Calculated properties

VMo2B2 (space group P4/mbm, No. 127); PET-OMAD-S (machine-learned potential); lowest optical phonon at the zone centre (negative if imaginary) 156.3 cm⁻¹
α-strontium metatantalate, arsenic at the oxygen position (site 2 of 4), 1 in every 24 substituted; evGW@r2SCAN (remark: doubtful); calculated widest gap near the Fermi level 2.287 eV; vs experiment: undoped SrTa2O6 (Pnma): band gap 4.4 eV (powder, diffuse-reflection absorption spectroscopy)
AuAgBiSe3 (space group P2_1/m, No. 11), neutral gold-on-bismuth antisite, 24-atom simulation cell; BEEF-vdW; density of states within about 0.4 eV of the Fermi level 0.454 states/eV per atom
SrPdTe (space group Fdd2, No. 43); r2SCAN meta-GGA; calculated band gap 0.2 eV
BaLa2Co(11-20) surface (space group P-3m1, No. 164), 6.1 Å thick layer; r2SCAN meta-GGA; density of states within about 0.2 eV of the Fermi level 1.291 states/eV per atom
Sc6Zn5Sn (space group Cmmm), (010) surface, 7.1 Å film; HSE06 hybrid DFT (remark: doubtful: it includes the strain energy of another functional's geometry); surface energy 1.5 J/m2
Nb23ReAl8 (space group I-4m2, No. 119); DFT (PBEsol); density of states within about 0.4 eV of the Fermi level 1.190 states/eV per atom
Mg4RhPd2Au (space group R-3m, No. 166), neutral gold vacancy defect, supercell size: 32 atoms, reference: pure elements; BLYP (remark: doubtful: it includes the strain energy of another functional's geometry); defect formation energy 0.9 eV
Ti3Ru2Fe (space group P4/mmm); SCAN+rVV10 (remark: doubtful: the average over energy may be far from the value at the Fermi level itself, and can even change the other way); density of states within about 0.4 eV of the Fermi level 0.279 states/eV per atom
HfTi5C3 (space group C2/m, No. 12), neutral titanium vacancy defect (site 3 of 4), 36-atom simulation cell; HSE06 hybrid DFT; density of states within about 0.4 eV of the Fermi level 0.449 states/eV per atom
neptunium dioxide(110) surface (space group Fm-3m, No. 225), 7.5 Å thick layer; DFT (PBEsol); largest spin moment on one atom 2.586 μB
LiSrP(11-20) surface (space group P6_3/mmc, No. 194), 8.7 Å thick layer; HSE06 hybrid DFT; calculated band gap 1.5 eV